At the DFT-HSE06 level, P incorporated on the N sublattice (P_N) (next to 1 Al and 2 Si) in monoclinic AlSrSiN₃ (space group P2₁, monoclinic) (1 of 24 replaced) shows a theoretical maximum gap around the Fermi energy of 4.211 eV and a theoretical energy of the lowest unoccupied state relative to the highest occupied state of 4.211 eV.

According to SevenNet-0 (machine-learned potential), Ge substituting for Al (site 1 of 2) in ScAlN2 (space group P3m1) (1 in 8) has a substitution energy E_sub of 2.28 eV.

According to DFT-PBEsol, perovskite TiMnO₃ (remark: not the ground state) has a cell volume per atom of 10.1 Å3/atom. Experimentally, TiMnO3 (R-3) has a volume of 10.89 Å³/atom (diffraction).

According to DFT-HSE06, a neutral Sn vacancy defect (v_Sn) in orthorhombic Sn₂Zn₂La₃ (space group Immm, orthorhombic) (35 atoms/cell) has an average DOS within approximately ±0.4 eV of the Fermi level of 0.719 states/eV per atom.